Calculations on AgCu6In [P-6m2] with r2SCAN yield a volume per atom of 13.4 A^3/atom.
Calculations on B2 ruthenium monoaluminide ((110) in-plane biaxial strain of -1.6%) with PBEsol yield a volume per atom of 12.9 A^3/atom. When unstrained RuAl (Pm-3m) is measured, the volume is 13.39 Å³/atom (diffraction).